Simulation summary

At the HISS level, a neutral missing nickel atom (v_Ni) (site 2 of 2) in Ni6InSn (space group P-6m2, No. 187) (24-atom host supercell) shows a density of states N(E) averaged over approximately E_F ± 0.4 eV of 0.441 states/eV per atom. At the r2SCAN+rVV10 level, a titanium dopant on a manganese site (Ti_Mn) in V3MnGa2C2 (space group P3m1, No. 156) (1/4 substitution) (remark: doubtful: it includes the strain energy of another functional's geometry) shows a substitution energy E_sub of -0.92 eV. According to HSE06, a magnesium dopant on a sodium site (Mg_Na) in NaC (space group Immm, No. 71) (1/16 substitution) has a computed maximum bandgap in the neighbourhood of the Fermi energy of 4.364 eV and a computed electronic gap between occupied and empty levels of 0.000 eV. At the LDA level, a (11-20)-oriented surface of KO3Br (space group R3m, No. 160) (thickness t = 5.9 Å) shows a surface formation energy of 0.29 J/m². At the HSE06 level, a (11-20)-oriented surface of Mn2ZnC (space group R-3m, No. 166) (thickness t = 5.6 Å) (remark: doubtful: it includes the strain energy of another functional's geometry) shows a surface formation energy of 1.92 J/m². According to BLYP, the (110) surface of ScHfCu (space group I4mm) (6.7 Å film) has a density of states N(E) averaged over approximately E_F ± 0.2 eV of 1.173 states/eV per atom. At the PBEsol level, a (100)-oriented surface of RuNiCuAl2 (space group I4mm, No. 107) (thickness t = 5.9 Å) shows a density of states N(E) averaged over approximately E_F ± 0.2 eV of 0.783 states/eV per atom. According to r²SCAN, the (100) surface of NpAsS (space group P4/nmm) (3.8 Å film) has a density of states N(E) averaged over approximately E_F ± 0.2 eV of 0.350 states/eV per atom, a spin polarisation of the electronic states near the Fermi level of 76.14 % and a maximum spin magnetic moment on a single atom of 3.529 Bohr magnetons. According to PBEsol, an arsenic dopant on a germanium site (As_Ge) (next to 2 Ge, 2 Ni and 4 Pd) in Pd3NiGe4 (space group Pm, No. 6) (1/16 substitution) has a density of states N(E) averaged over approximately E_F ± 0.4 eV of 0.318 states/eV per atom. At the rev-vdW-DF2 level, a (001)-oriented surface of Cr2Al3 (space group P4132, No. 213) (thickness t = 11.3 Å) (remark: doubtful: the cells may be in different spin or electronic states, so their differences needn't come from the stated change) shows a spin polarisation of the electronic states near the Fermi level of -1.22 %. At the HSE06 level, rosiaite-type MnSb2O6 shows a computed maximum bandgap in the neighbourhood of the Fermi energy of 2.681 eV, a computed electronic gap between occupied and empty levels of 2.681 eV and a maximum spin magnetic moment on a single atom of 4.552 Bohr magnetons. As measured, MnSb2O6 (P321) has a band gap of 1.78 eV (nanostructure, photoacoustic spectroscopy) and an ordered moment of 4.12 μB (for Mn, 6 K, neutron powder diffraction). According to LDA, CsRb4I5 (space group R-3m, No. 166) (remark: doubtful: it includes the strain energy of another functional's geometry) has a ΔE_f of -1.80 eV/atom. According to PBEsol, the (010) surface of brookite TiO2 (space group Pbca) (13.8 Å film) has a computed smallest valence-to-conduction band gap at the same k-point of 2.307 eV. Experiment gives bulk TiO2 (brookite, Pbca) a band gap of 3.0 eV. At the PET-OMat-S (machine-learned potential) level, Zr substituting for Sc in ScNi2P2 (space group P-3m1) (1 in 6) shows a substitution energy E_sub of -0.06 eV. According to HSE06, a (110)-oriented surface of PtAu4Ag4 (space group I4/mmm, No. 139) (thickness t = 12.1 Å) has a density of states N(E) averaged over approximately E_F ± 0.2 eV of 0.192 states/eV per atom. At the PBEsol level, Y2FeGa6 (space group Fm-3m, No. 225) shows a ΔE_f of -0.56 eV/atom.